Calculated properties

r2SCAN+rVV10 run on MoRu3Ni2 in Amm2 finished: atomic volume = 12.8 Å3/atom
MACE-MPA-0 (machine-learned potential) run on Nb4Mo2Co7 in R3m finished: atomic volume = 13.5 Å3/atom
DFT (r2SCAN) run on ScTiNi4Al2 in P-6m2 finished: atomic volume = 13.7 Å3/atom
PET-OMat-S (machine-learned potential) run on LiIrSe2 in P-3m1, at 4 GPa finished: atomic volume = 17.2 Å3/atom
r2SCAN+rVV10 run on PbFCl-type BiOBr finished: atomic volume = 20.9 Å3/atom [experiment: volume 20.64 Å³/atom (diffraction)]
hybrid DFT (HSE06) run on MnCoGe in I4mm (remark: doubtful: it relaxed to a cell whose proportions differ from the given one's by over 8%) finished: atomic volume = 14.0 Å3/atom
DFT (PBEsol) run on wurtzite-stannite Ag2HgSnSe4 finished: atomic volume = 27.4 Å3/atom [experiment: volume 27.13 Å³/atom (diffraction)]
PET-OMat-S (machine-learned potential) run on Au3Sb in Pm-3m finished: atomic volume = 20.0 Å3/atom
DFT (r2SCAN) run on PbSn2Te3 in Immm finished: atomic volume = 33.2 Å3/atom
DFT (PBEsol) run on Cr2B3 in Cmcm, -1% uniaxial strain parallel to [010] finished: atomic volume = 7.6 Å3/atom [experiment: unstrained Cr2B3 (Cmcm): volume 8.10 Å³/atom (diffraction)]
PET-OMAD-S+D3(BJ) (machine-learned potential) run on BeZn2Te3 in Cmc21 finished: atomic volume = 24.9 Å3/atom
rev-vdW-DF2 run on Sn3S4Te2 in P3m1, +1% biaxial strain in the (0001) plane finished: atomic volume = 26.1 Å3/atom
DFT (PBEsol) run on CuHfN2 in I41/amd finished: atomic volume = 11.2 Å3/atom
hybrid DFT (HSE06) run on FeSi2 in Cmce, at 2 GPa finished: atomic volume = 11.9 Å3/atom [experiment: FeSi2 (Cmce) at ambient pressure: volume 12.54 Å³/atom (diffraction)]
DFT (PBEsol) run on AuGaO2 in P63/mmc finished: atomic volume = 12.0 Å3/atom
DFT (r2SCAN) run on AuCoS2 in P63/mmc finished: atomic volume = 16.8 Å3/atom
DFT-LDA run on NOCl in Pnma finished: atomic volume = 15.7 Å3/atom
DFT (PBEsol) run on VS in F-43m finished: atomic volume = 18.5 Å3/atom [experiment: VS (P63/mmc): volume 14.21 Å³/atom (diffraction)]
BEEF-vdW run on K2LaNb5O15 in P4/mbm finished: atomic volume = 14.0 Å3/atom
r2SCAN+D3(BJ) run on TaS2 in Pa-3 finished: atomic volume = 18.3 Å3/atom [experiment: TaS2 (Fmm2): volume 35.06 Å³/atom (diffraction)]
WC run on Hf2O in P-3m1 finished: atomic volume = 15.1 Å3/atom
DFT (r2SCAN) run on LuPdAl in Pnma, +1.5% uniaxial strain along [001] finished: atomic volume = 18.9 Å3/atom
MACE-MPA-0 (machine-learned potential) run on Zr2PtCo in P21/m finished: atomic volume = 17.9 Å3/atom
DFT (PBEsol) run on Hf5ZrZn2O2 in Amm2, at 16 GPa finished: atomic volume = 14.7 Å3/atom